Simulation summary

Within DFT-r2SCAN, Mg2Ta2O7 (space group C2/m) is found to have a volume of 14 Å^3/atom.

Within r²SCAN+D4, Sb2S2Te (space group R-3m) (+0.75% biaxial strain in the (0001) plane) is found to have a calculated band-gap energy of 0.9 eV.

FeSi2 (space group Fm-3m) (-1% biaxial strain in the (111) plane) was studied in r²SCAN+rVV10, where its volume equals 13 Å^3/atom. When unstrained FeSi2 (P4/mmm) is measured, the volume is 12.88 Å³/atom (diffraction).

Within PET-MAD-S 1.6 (machine-learned potential), trigonal TiTaHfRu3 (space group P3m1) is found to have a Hill shear modulus of 84.52 GPa, a Young's modulus E in the Hill approximation of 216.3 GPa, a single-crystal elastic constant C11 of 271.6 GPa, a single-crystal elastic constant C12 of 105.7 GPa, a single-crystal elastic constant C13 of 112.0 GPa and a single-crystal elastic constant C33 of 268.9 GPa.